1. L12 Pt₃Sn in No. 221, +2% strain applied along the [111] axis: r2SCAN-L mean atomic volume 16.8 Å^3/atom; vs expt.: unstrained Pt3Sn (Pm-3m): volume 16.00 Å³/atom (diffraction)
2. Co₅Cu in No. 10, +1.5% (010) biaxial strain: MEAM (force field) mean atomic volume 11.5 Å^3/atom
3. WAs₂ in No. 12: DFT (PBEsol) mean atomic volume 16.7 Å^3/atom
4. CaGaSn in P63/mmc: PET-MAD-S 1.6 (machine-learned potential) mean atomic volume 25.5 Å^3/atom
5. Ti3MoAl2 in P-3m1, +1.5% uniaxial strain along [0001]: DFT (PBEsol) mean atomic volume 15.8 Å^3/atom
6. TaPt₇ in No. 12: DFT (r2SCAN) mean atomic volume 15.5 Å^3/atom
7. ScZrTaO₆ in No. 163: SevenNet-0 (machine-learned potential) mean atomic volume 12.5 Å^3/atom
8. C₁₁H₂₀N₂O₃ in No. 1, at 4 gigapascals: rVV10 mean atomic volume 7.0 Å^3/atom; vs expt.: C11H20N2O3 (P1) at ambient pressure: volume 8.64 Å³/atom (298 K, diffraction)